DFT results

CdZnW2O8 (space group P2) (at 10 GPa) was studied in PBEsol, where its mean atomic volume equals 11.1 Å³ per atom. In<sub>3</sub>Ga<sub>2</sub>AlP<sub>6</sub> (space group #8) was studied in PBEsol, where its mean atomic volume equals 22.7 Å³ per atom. Within PBE, MgAgAs-type LuAuSn is found to have a mean atomic volume of 24.5 Å³ per atom. Measurements on it find a volume of 23.58 Å³/atom (diffraction). Ca<sub>3</sub>H<sub>2</sub>I<sub>4</sub> (space group #139) (at 6 GPa) was studied in PET-MAD-S 1.6 (machine-learned potential), where its mean atomic volume equals 30.4 Å³ per atom. Within PET-OMat-S (machine-learned potential), Fe (space group Fm-3m) is found to have a mean atomic volume of 10.3 Å³ per atom. When it is measured, the volume is 11.58 Å³/atom (diffraction). Within PBEsol, In<sub>5</sub>P<sub>4</sub>Sb (space group #160) (+2% biaxial strain in the (11-20) plane) is found to have a mean atomic volume of 27.8 Å³ per atom. ZnIn2Te4 (space group I-4) (+1.6% biaxial strain in the (001) plane) was studied in PBE, where its mean atomic volume equals 35.8 Å³ per atom. Within PET-OMat-S+D3(BJ) (machine-learned potential), ZrNCl (space group R-3m) is found to have a mean atomic volume of 17.1 Å³ per atom. In the lab, ZrNCl (R-3m) shows a volume of 17.29 Å³/atom (diffraction). Within PBE, NaMn<sub>7</sub>O<sub>7</sub>F (space group #156) (remark: not the ground state) is found to have a mean atomic volume of 14.1 Å³ per atom. wurtzite MgTe (space group #186) (-1.2% biaxial strain in the (0001) plane) was studied in PBEsol, where its mean atomic volume equals 33.0 Å³ per atom. Experimentally, unstrained MgTe (P63mc) has a volume of 33.00 Å³/atom (diffraction). Mg<sub>2</sub>ZnCl<sub>6</sub> (space group #12) (+1% biaxial strain in the (100) plane) was studied in SevenNet-0+D3(BJ) (machine-learned potential), where its mean atomic volume equals 22.4 Å³ per atom. TaReSn2S8 (space group Pmm2) was studied in PBE+D3(BJ), where its mean atomic volume equals 20.4 Å³ per atom.